DFT results

optB86b-vdW run on In4Ga2P3As3 [Cm, monoclinic] (remark: doubtful: it includes the strain energy of another functional's geometry) finished: E_f = -0.22 eV per atom
PET-OMat-S (machine-learned potential) run on Ga3As2Sb [C222_1, orthorhombic] finished: E_f = -0.25 eV per atom
DFT (LDA) run on ZrMoN2 [P-3m1, trigonal] finished: E_f = -1.47 eV per atom
DFT-r2SCAN run on Rb2ZnPtCl6 [P-3m1, trigonal] (remark: doubtful: a missing or small moment may come from starting with too little spin, or none) finished: E_f = -1.33 eV per atom
DFT-r2SCAN run on Cd2SSe [R-3m, rhombohedral] finished: E_f = -0.67 eV per atom
DFT-r2SCAN run on InBeN [Cmce, orthorhombic] finished: E_f = -0.47 eV per atom
DFT-PBE run on Cu2ZnSnS4 [I-42m] finished: E_f = -0.46 eV per atom [measured: Cu2ZnSnS4 (I-4): formation enthalpy -467.6 kJ/mol, or -0.6058 eV/atom]
optB88-vdW run on TaV6N7 [R-3, rhombohedral] (remark: doubtful: it includes the strain energy of another functional's geometry) finished: E_f = -1.40 eV per atom
DFT-PBEsol run on Ga5P3As2 [Cm, monoclinic] finished: E_f = -0.36 eV per atom
DFT-PBE run on TiMoC [P3m1, trigonal] finished: E_f = -0.49 eV per atom
DFT-r2SCAN run on cubic perovskite potassium lead tribromide finished: E_f = -1.46 eV per atom
DFT-PBEsol run on GeSiO4 [P6_3mc, hexagonal] finished: E_f = -2.22 eV per atom
DFT-PBEsol run on GeSnO3 [Amm2, orthorhombic] (remark: doubtful: it includes the strain energy of another functional's geometry) finished: E_f = -1.31 eV per atom
DFT-r2SCAN run on Zn4S3Se [Pm, monoclinic] finished: E_f = -0.94 eV per atom
DFT-PBEsol run on Au3Zn [Pm-3m, cubic] finished: E_f = -0.13 eV per atom
DFT-r2SCAN run on ScInN2 [R-3m, rhombohedral] finished: E_f = -1.06 eV per atom
MACE-MPA-0 (machine-learned potential) run on InGa7PAs7 [Cm] finished: E_f = -0.33 eV per atom
DFT-PBEsol run on GeTe (germanium(II) telluride) [F-43m, cubic] finished: E_f = 0.25 eV per atom [measured: GeTe (R3m): formation enthalpy -7.8 kcal/mol, or -0.169 eV/atom (298 K)]
DFT-PBE run on SiC (carborundum) [C2/c, monoclinic] finished: E_f = 0.44 eV per atom [measured: SiC (3C, F-43m): formation enthalpy -62.7 kJ/mol (298 K)]
DFT-r2SCAN run on BaSrZr2O6 [Pmm2, orthorhombic] (remark: doubtful: it includes the strain energy of another functional's geometry) finished: E_f = -3.62 eV per atom
vdW-DF run on MnFePd [Cm] (remark: doubtful: it includes the strain energy of another functional's geometry) finished: E_f = 0.08 eV per atom
WC run on thiospinel cobalt(II,III) sulfide (remark: doubtful: it includes the strain energy of another functional's geometry) finished: E_f = -0.58 eV per atom [measured: formation enthalpy -359.2 kJ/mol (298 K)]
DFT-PBEsol run on TiSiO4 (titanium orthosilicate) [P2, monoclinic] finished: E_f = -2.95 eV per atom
DFT-r2SCAN run on Sr2HfTaO6 [I4/m, tetragonal] finished: E_f = -3.42 eV per atom
DFT-r2SCAN run on MgCu3O4 [Amm2] finished: E_f = -1.10 eV per atom
WC run on CaHfO2F2 [R3m, rhombohedral] finished: E_f = -3.77 eV per atom
DFT-r2SCAN run on AlSb [I-4m2] finished: E_f = 0.11 eV per atom [measured: AlSb (sphalerite, F-43m): formation enthalpy -12.44 kcal/mol (298 K, extrapolated from 800 K with constant ΔCp, solid-electrolyte emf)]
SevenNet-l3i5 (machine-learned potential) run on Ta3Ni2Al4 [C222, orthorhombic] finished: E_f = -0.16 eV per atom
PET-OMat-S (machine-learned potential) run on PbBiSbTe4 [I-4m2, tetragonal] finished: E_f = -0.12 eV per atom
DFT-PBE run on RhCu [P-6m2, hexagonal] finished: E_f = 0.08 eV per atom
rSCAN run on LaSi2TaO8 [I-4m2, tetragonal] (remark: doubtful: it includes the strain energy of another functional's geometry) finished: E_f = -3.13 eV per atom
PET-OMat-S (machine-learned potential) run on PdSe2 [Pa-3], started as pyrite (remark: doubtful: it includes the strain energy of another functional's geometry) finished: E_f = -0.26 eV per atom